- Cs₂OsO₂Br₄ in No. 12: DFT-HSE06 mean atomic volume 35 Å³/atom
- corundum-type V₂O₃, -3.6% equibiaxial strain in (10-10), other strain components zero: DFT-HSE06 magnetization M 0.8 μB/atom
- Pb₂HfTiO₆ in No. 44: SevenNet-l3i5+D3(BJ) (machine-learned potential) softest optical mode frequency at q = 0 (negative if unstable) 23.20 cm^-1
- YIrSi₃ in No. 107: optB86b-vdW+U theoretical bandgap 0.0 eV
- BeCdZn₂Te₄ in No. 160: MACE-MPA-0 (machine-learned potential) (remark: without LO-TO splitting) ω_max(Γ) 469 cm^-1
- YPdGe₂ in No. 166: MACE-MPA-0 (machine-learned potential) mean atomic volume 19 Å³/atom
- MgGaAlSeSTe2 in P1, +1.5% biaxial strain in the (010) plane: HISS theoretical lowest direct band-gap energy E_dir 3.110 eV
- ZrAuIn in F-43m: WC mean atomic volume 22 Å³/atom
- CdP2 in Pna21: DFT-r2SCAN mean atomic volume 23 Å³/atom [lab value: volume = 23.07 Å³/atom (diffraction)]
- SrGaTlS4 in P4/nbm: MACE-MPA-0 (machine-learned potential) second-order elastic constant C44 12.29 GPa, Poisson's ratio (Voigt–Reuss–Hill average) 0.274, polycrystalline longitudinal sound velocity 3.389 km/s, transverse wave speed cT in a polycrystalline solid 1.891 km/s, Debye temperature ΘD from the average sound velocity 211.6 K
- Au₂BrI in No. 113: rVV10 compression modulus 21 GPa
- Mg3ZrPt4 in Im-3m: DFT-PBEsol N(E) within ~0.2 eV of EF 0.549 states/eV per atom, second-order elastic constant C11 138.2 GPa, second-order elastic constant C12 149.1 GPa, second-order elastic constant C44 74.08 GPa
- Pb₂CdSn₂S₅ in No. 166: DFT-HSE06 theoretical lowest direct band-gap energy E_dir 0.672 eV
- CsLaS₂ in No. 166: DFT-r2SCAN mean atomic volume 33 Å³/atom
- ZnPbF₆ in No. 148: PBE0+SOC (remark: without LO-TO splitting) ω_max(Γ) 585 cm^-1
- gamma-InSe: B1WC theoretical bandgap 1.1 eV [lab value: band gap = 1.32 eV (rhombohedral, indirect)]
- CaYIr₂ in No. 123: PET-OMat-S (machine-learned potential) second-order elastic constant C44 48.87 GPa, Poisson's ratio (Voigt–Reuss–Hill average) 0.322, polycrystalline longitudinal sound velocity 3.735 km/s, transverse wave speed cT in a polycrystalline solid 1.914 km/s, Debye temperature ΘD from the average sound velocity 234.8 K
- GeAsSe in Pnna: DFT (LDA) heat of formation -0.1 eV atom⁻¹
- KNaAsH in No. 156: DFT-HSE06 theoretical lowest direct band-gap energy E_dir 1.780 eV, hole conductivity effective mass (directional harmonic mean) 0.840 m₀
- CuGaGe₂O₆ in No. 146, in the CuGaSn₂O₆ lattice: SevenNet-l3i5 (machine-learned potential) (remark: without LO-TO splitting) ω_max(Γ) 536 cm^-1
- ZrSiC₂ in No. 156, -1.2% isotropic strain within the (0001) plane: PET-OMAD-S (machine-learned potential) mean atomic volume 13 Å³/atom
- Cs₂ThBr₆ in No. 164: DFT-PBEsol (remark: doubtful) hole conductivity effective mass (directional harmonic mean) 1.484 m₀
- BaCaAuBi in No. 216: DFT-PBEsol hole conductivity effective mass (directional harmonic mean) 0.300 m₀, Hill shear modulus 12.06 GPa, VRH Young's modulus 32.93 GPa, second-order elastic constant C11 75.12 GPa, second-order elastic constant C12 23.34 GPa
- Ca₂LaS₃ in No. 164: DFT (LDA) N(E) within ~0.2 eV of EF 0.259 states/eV per atom
- Zr2O in Pnnm: DFT-HSE06 N(E) within ~0.4 eV of EF 0.314 states/eV per atom
- Sb₂S₂Te in No. 166, +1.5% equibiaxial strain in (0001), other strain components zero: r²SCAN+D3(BJ) strain energy per atom 4.175 meV per atom, average in-plane stress (σxx + σyy)/2 (tensile > 0) 1.666 GPa
- Ga2Sb in P63/mmc, +1.2% uniaxial strain along [0001]: SCAN mean atomic volume 22 Å³/atom
- Sn₅ZnS₃Se₃ in No. 146: MACE-MPA-0 (machine-learned potential) (remark: without LO-TO splitting) ω_max(Γ) 205 cm^-1
- CsGaGeBrCl₅ in No. 1: DFT-PBEsol softest optical mode frequency at q = 0 (negative if unstable) 29.25 cm^-1, direction-averaged optical dielectric constant 3.237, long-wavelength index of refraction (isotropic average) 1.799
- WMoO₆ in No. 160: DFT-PBEsol heat of formation -2.1 eV atom⁻¹
- L12 CrPt₃ in No. 221, +1.5% isotropic strain within the (110) plane: PET-OMat-S (machine-learned potential) softest optical mode frequency at q = 0 (negative if unstable) 104.5 cm^-1
- Cu₆MgAl in No. 187, in the Cu₆ZnAl lattice: HISS N(E) within ~0.2 eV of EF 0.241 states/eV per atom